Calculated properties

Formula  Space group  Case  Theory  Remark  Result  measured
ordered Si₀.₅Sn₀.₅  Pm-3m  -  RPBE  -  average Fermi velocity 13.68 10⁵ m/s  -
H2NiO2  P-3m1  +1.5% biaxial strain in the (0001) plane, other dimensions held  LDA+U  -  maximum atom-resolved spin moment 1.676 μB; E_strain 2.499 meV per atom; average in-plane stress (tensile positive) 4.225 GPa  unstrained H2NiO2 (beta, brucite type, P-3m1): ordered moment = 2 μB (powder, for Ni, neutron diffraction)
Pb₂KPCl₂  P-6m2  at p = 8 GPa  DFT (PBEsol)  -  volume per atom 24 Å3/atom  -
VZnNaO₄  Cmcm  -  rev-vdW-DF2  doubtful  hole effective mass (harmonic mean over directions) 2.977 m_e  -
Cu₂CsCl₃  Cmcm  +3% isotropic strain within the (001) plane  SevenNet-l3i5 (machine-learned potential)  -  E_strain 2.152 meV per atom; average in-plane stress (tensile positive) 0.421 GPa  -
PbBr2  Cmce  +1% biaxial strain in the (001) plane  DFT-LDA  -  E_strain 0.659 meV per atom; average in-plane stress (tensile positive) 0.314 GPa  -
Zn₂MgO₃  Cm  -  r2SCAN meta-GGA  -  volume per atom 12 Å3/atom  -
PbZnTe2  P-4m2  -  PET-MAD-S 1.6+D3(BJ) (machine-learned potential)  -  volume per atom 37 Å3/atom  -
Al₂GaInP₄  P-4m2  -  PW91  doubtful  m_e* 0.20 m_e  -
cubic PbZrO3  Pm-3m  -  r2SCAN meta-GGA  -  isotropic shear modulus μ (Hill approximation) 85.16 GPa; E_Hill 219.0 GPa; single-crystal elastic constant C11 323.8 GPa; single-crystal elastic constant C12 94.02 GPa; single-crystal elastic constant C44 69.59 GPa  C11 = 212.3 GPa (cubic perovskite, single crystal, paraelectric phase, about 151 K above the antiferroelectric transition, Brillouin light scattering), C44 = 62.6 GPa (cubic perovskite, single crystal, paraelectric phase, close to the antiferroelectric transition temperature, Brillouin light scattering)
MnBr2  -  sheet, on the lattice of FeBr2  DFT (PBE)  -  net magnetization 1.7 μ_B/atom  -
Al₂Ga₃N₂As₃  Imm2  -  PET-MAD-S 1.6 (machine-learned potential)  -  isotropic shear modulus μ (Hill approximation) 57.86 GPa; E_Hill 144.4 GPa; Poisson's ratio from the Hill-averaged bulk and shear moduli 0.248; longitudinal sound velocity v_l (polycrystalline) 5.918 km/s; transverse elastic wave velocity in the polycrystal 3.425 km/s; Debye temperature from elastic constants 437.1 K  -
Li2Ge5  P4/mbm  -  DFT (PBEsol)  doubtful: the k-mesh, or the interpolation on it, may be too coarse  N(E) within ~0.4 eV of E_F 0.282 states/eV per atom  -
ψ-In₂Au₃  -  -1.2% isotropic strain within the (0001) plane  PET-MAD-S 1.6 (machine-learned potential)  -  E_strain 2.309 meV per atom; average in-plane stress (tensile positive) -1.419 GPa  -
SnPbSSe  Amm2  uniaxial strain ε = -3% along [100]  r2SCAN+rVV10  -  hole effective mass (harmonic mean over directions) 0.158 m_e; E_strain 4.594 meV per atom; tension-positive uniaxial stress -1.841 GPa  -
Al3As2Sb  I-4m2  +1.5% uniaxial strain along [001]  r2SCAN+D3(BJ)  -  m_e* 0.33 m_e  -
NbMoSe2S2  P-6m2  -  GFN1-xTB (tight binding)  -  bulk modulus B_0 48 GPa  -
Pt₃Ta₃Ge₂Si  P-6  -  DFT (PBEsol)  -  formation energy -0.5 eV atom⁻¹  -
Ge5Si  P3m1  at 1.5 GPa  DFT (PBE)  without LO-TO splitting  maximum zone-center phonon frequency (no LO-TO splitting) 388 1/cm  -
RuHfPb₂O₆  P4/mmm  -  DFT (PBE)  -  net magnetization 0.2 μ_B/atom  -
CoFeB₂  P2₁/m  -  r2SCAN meta-GGA  doubtful: it includes the strain energy of another functional's geometry  formation energy -0.2 eV atom⁻¹  -
BFN  Amm2  ferromagnetic  DFT (PBE)  -  N(E) within ~0.4 eV of E_F 0.195 states/eV per atom; spin polarization P close to the Fermi level -44.28 %; maximum atom-resolved spin moment 3.369 μB  -
Sn₂PdAg₅  Pmm2  -  PET-OMat-S (machine-learned potential)  -  lowest zone-center optical phonon frequency (negative if imaginary) 27.22 1/cm  -
PbZnSc₂  P4/mmm  -  SevenNet-l3i5 (machine-learned potential)  -  volume per atom 22 Å3/atom  -
Ru₂Co  Fm-3m  -  DFT (PBEsol)  -  formation energy 0.8 eV atom⁻¹  -
PdPt3SiGe3  Pm  +0.8% biaxial strain in the (010) plane  SevenNet-l3i5 (machine-learned potential)  -  volume per atom 17 Å3/atom  -
Ni₂PtZrSi₄  Pm  -  WC  doubtful: it includes the strain energy of another functional's geometry  formation energy -0.5 eV atom⁻¹  -
Al₂YScO₆  I-42m  -  LAK  doubtful: it includes the strain energy of another functional's geometry  formation energy -3.5 eV atom⁻¹  -
Co₇Mo₃W₃  R3m  -  DFT-LDA  -  net magnetization 0.1 μ_B/atom  -
AlInPSb  P-4m2  at the lattice parameters of InAlAsSb  r2SCAN meta-GGA  -  average distance from each atom to its closest neighbor 2.597 Å; ⟨d⟩ from the P site to its 4 NNs 2.569 Å  -
Ta2Se5  Cmmm  -  DFT (PBE)  -  formation energy -0.4 eV atom⁻¹  -
Ga₃AsP₂O₁₂  C2  -0.8% isotropic strain within the (001) plane  r2SCAN meta-GGA  -  maximum distance from O to its first-shell neighbors 1.841 Å; strain along the (001) plane normal 0.401 %  -